{"formula": "Cs3As (caesium arsenide)", "sg": "P63cm, #185", "xc": "revPBE+D3", "ΔHf [eV/atom]": -0.24}
{"formula": "C14 TiCr2", "xc": "HSEsol", "ΔHf [eV/atom]": 0.51}
{"formula": "beta-Ga2Se3", "sg": "Cc", "lab value": "Ga2Se3 (phase not stated): formation enthalpy -405.85 kJ/mol (298 K)", "xc": "DFT-PBE", "ΔHf [eV/atom]": -0.58}
{"formula": "orthorhombic α-copper thiocyanate", "xc": "DFT (LDA)", "ΔHf [eV/atom]": 0.13}
{"formula": "rock-salt hafnium monocarbide", "sg": "Fm-3m, #225", "lab value": "formation enthalpy -209.7 kJ/mol (fcc)", "xc": "revPBE", "ΔHf [eV/atom]": -0.89}
{"formula": "ZrTe3O8", "sg": "Ia-3, #206", "xc": "PBE0", "ΔHf [eV/atom]": -1.64}
{"formula": "LiBa4Ga5Se12", "sg": "P-421c, #114", "xc": "DFT-r2SCAN", "ΔHf [eV/atom]": -1.44}
{"formula": "samarium orthoaluminate perovskite", "lab value": "formation enthalpy -1790 kJ/mol (perovskite, 298 K)", "xc": "r2SCAN+rVV10", "ΔHf [eV/atom]": -3.69}
{"formula": "HgCdSBr", "sg": "Cmmm, #65", "xc": "revTPSS", "ΔHf [eV/atom]": -0.24}
{"formula": "niggliite (PtSn)", "lab value": "formation enthalpy -117 kJ/mol (give or take 0.022, at 298 K, by direct calorimetry)", "xc": "r2SCAN+D3", "ΔHf [eV/atom]": -0.61}
{"formula": "alpha-sodium aluminum fluoride", "lab value": "formation enthalpy -3297 kJ/mol, or -3.417 eV/atom (cryolite, monoclinic, 298 K)", "xc": "DFT-PBEsol", "ΔHf [eV/atom]": -3.13}
{"formula": "green phase Gd211", "xc": "r2SCAN0", "ΔHf [eV/atom]": -2.96}
{"formula": "orthorhombic SrPbO3", "sg": "Pnma", "lab value": "formation enthalpy -949.4 kJ/mol (powder, 298.15 K, isoperibol solution calorimetry in 6M HCl)", "xc": "HSE06+D3", "ΔHf [eV/atom]": -1.84}
{"formula": "YGa2", "sg": "P6/mmm, #191", "lab value": "formation enthalpy -204.3 kJ/mol (powder, high-temperature direct synthesis calorimetry)", "xc": "LAK", "ΔHf [eV/atom]": -0.71}
{"formula": "Cd3As2 (cadmium arsenide)", "sg": "I41/acd, #142", "lab value": "formation enthalpy -10 kcal/mol, or -0.0867 eV/atom (298 K)", "xc": "DFT (LDA)", "ΔHf [eV/atom]": -0.03}
{"formula": "Pb3Bi(PO4)3", "sg": "Cc, #9", "xc": "DFT (LDA)", "ΔHf [eV/atom]": -2.19}